Simulation summary

CoFeMnNi$_{9}$ in Amm2, No. 38 / WC / mean density of states in a window of roughly ±0.4 eV centred on E$_{F}$ 1.043 states/eV per atom / spin polarization around the Fermi energy -51.63 % / maximum spin magnetic moment on a single atom 3.144 Bohr magnetons
Al$_{2}$Ni in P$\bar{3}$m1, No. 164 / EAM (force field) / lowest optical phonon frequency at Γ (imaginary shown as negative) 156.9 cm⁻¹
cristobalite-type BO$_{4}$P in I$\bar{4}$, No. 82 / PET-OMat-S (machine-learned potential) / volume per atom 11.0 Å³ per atom [experimental value: volume = 10.38 Å³/atom (diffraction)]
C$_{6}$GeSn in P$\bar{4}$2m, No. 111 / GGA-PBE / incompressibility 219 GPa
AgTl in P4/mmm / r²SCAN (remark: doubtful: it relaxed to a cell whose proportions differ from the given one's by over 8%; without LO-TO splitting) / highest optical phonon frequency at Γ 86 cm⁻¹
anatase IrO$_{2}$ / MACE-MPA-0 (machine-learned potential) / VRH shear modulus G 38.78 GPa / Young's modulus E in the Hill approximation 108.2 GPa / energy relative to the rutile phase 247.6 meV atom⁻¹ / Poisson's ratio (Voigt–Reuss–Hill average) 0.395 / isotropic aggregate V$_{P}$ 4.805 km s⁻¹ / transverse elastic wave velocity in the polycrystal 2.004 km s⁻¹
AlGaGe$_{2}$Li$_{2}$ in F$\bar{4}$3m, No. 216 / PBE+D3 (remark: doubtful: it includes the strain energy of another functional's geometry) / ΔH$_{f}$ -0.32 eV per atom
FeCo2As2O9 in I4cm / PBE+U / maximum spin magnetic moment on a single atom 3.690 Bohr magnetons